## Cu2Al2SSe3 (C2)
HSE06 results
calculated smallest direct gap: 2.459 eV

## Cu2Au (Immm)
HSE12s results
calculated E_g: 0.0 eV

## Ag3ScIn2Se6 (C2/m)
PET-OMat-S (machine-learned potential) results
G_H: 9.60 GPa
polycrystalline Young's modulus (Hill): 26.82 GPa
maximum zone-centre vibrational frequency of the computational cell: 251.1 cm⁻¹
ΔH_mix relative to AgScSe2 (R-3m) and AgInSe2 (R-3m): 13.62 meV atom⁻¹
polycrystalline Poisson's ratio ν (Hill average): 0.397
aggregate compressional wave velocity V_P: 3.274 km/s

## Fr2SeS2 (Cmc2_1)
r2SCAN results
mean S NN distance: 2.232 Å

## InGa5As6 (R3)
PET-MAD-S 1.6 (machine-learned potential) results
remark: without LO-TO splitting
highest optical phonon frequency at Γ: 257 cm⁻¹

## ordered ZnS0.25Te0.75 (P3m1)
PBEsol results
electron effective mass: 0.12 m_0

## BeZn3S2Se2 (R3m)
SG4 results
electron effective mass: 0.16 m_0

## Li2Ca2SbBi (P-6m2)
PBEsol results
formation energy per atom: -0.9 eV atom⁻¹

## Ag2Zn4AlSi (P-6m2)
SevenNet-l3i5 (machine-learned potential) results
softest optical mode frequency at q = 0 (negative if unstable): -136.8 cm⁻¹

## magnesium hexafluorosilicate (MgSiF6) (Fm-3m)
LDA results
formation energy per atom: -3.6 eV atom⁻¹

## BeHgS2 (Cm)
PBEsol results
B_0: 75 GPa

## Ca6Si2SO (C2/m)
PBEsol results
B_0: 51 GPa

## scandium oxide (Sc2O3) (R-3)
r2SCAN results
single-crystal elastic constant C33: 211.1 GPa
single-crystal elastic constant C44: 70.53 GPa
polycrystalline Poisson's ratio ν (Hill average): 0.261
aggregate compressional wave velocity V_P: 8.518 km/s
v_t (polycrystal): 4.845 km/s
Debye temperature from elastic constants: 692.6 K
experiment: Sc2O3 (Ia-3): Poisson's ratio = 0.288 (polycrystal, 99.8% dense, ultrasonic pulse-echo), longitudinal speed of sound = 8.8 km/s (at room temperature, by ultrasonic pulse-echo, on a polycrystal), transverse speed of sound = 4.8 km/s (at room temperature, by ultrasonic pulse-echo, on a polycrystal)

## AgNiGaAl (P4mm)
SCAN results
volume: 14 Å³ per atom

## Hf3Zn2In (P4/mmm)
r2SCAN+SOC results
formation energy per atom: -0.2 eV atom⁻¹

## SnCd2Te3 (Pmn2_1)
r2SCAN results
electron effective mass: 0.47 m_0

## Ti4S2Se5Te (P3m1)
r2SCAN+D3(BJ) results
remark: without LO-TO splitting
highest optical phonon frequency at Γ: 354 cm⁻¹

## AlSnTe3 (P-31m)
r2SCAN+rVV10 results
volume: 32 Å³ per atom

## Pd5IrAg2 (P2/m)
HSE06 results
formation energy per atom: 0.0 eV atom⁻¹

## Zr2Sn2PtS10 (P-3m1), 0.5 GPa
r2SCAN+D3(BJ) results
softest optical mode frequency at q = 0 (negative if unstable): 17.05 cm⁻¹

## MgCdSn2P2As2 (P1), +3% [100] uniaxial strain
HSE06 results
softest optical mode frequency at q = 0 (negative if unstable): 63.63 cm⁻¹

## Ca2O2Cl3 (C2/m), -1% [100] uniaxial strain
HSE06 results
remark: without LO-TO splitting
highest optical phonon frequency at Γ: 1229 cm⁻¹

## In3AlPAs3 (R3m), +3% uniaxial strain along [1-100]
MACE-MPA-0 (machine-learned potential) results
E(ε) − E(0): 5.087 meV atom⁻¹
longitudinal stress in uniaxial tension (+) or compression (−): 2.028 GPa

## Ag3Cu (Pmm2)
HSE06 results
remark: without LO-TO splitting
highest optical phonon frequency at Γ: 175 cm⁻¹

## Cu2ZnGeTe4 (I-4), -1% [100] uniaxial strain
r2SCAN+D3(BJ)-ATM results
remark: doubtful: the gap is so narrow that the bands may be crossed or inverted
calculated smallest direct gap: 0.222 eV

## Sn2HfO4 (P4_2/mbc)
HSE06 results
electron effective mass: 0.46 m_0

## AuInGe2O6 (R3)
SevenNet-0 (machine-learned potential) results
softest optical mode frequency at q = 0 (negative if unstable): 85.74 cm⁻¹

## BaHfRhP2 (F222)
HSE12 results
volume: 22 Å³ per atom

## Ba2AuO2Br (R-3m)
PBEsol results
remark: doubtful
reciprocal of the direction-averaged inverse hole effective mass: 3.941 m_0

## Ti3Zn2Si (P4/mmm)
r2SCAN+SOC results
formation energy per atom: -0.3 eV atom⁻¹

## Sc5N4 (R-3m)
vdW-DF3-opt2 results
volume: 13 Å³ per atom

## Zn4Sn3GeN8 (P1)
PBEsol results
softest optical mode frequency at q = 0 (negative if unstable): 101.0 cm⁻¹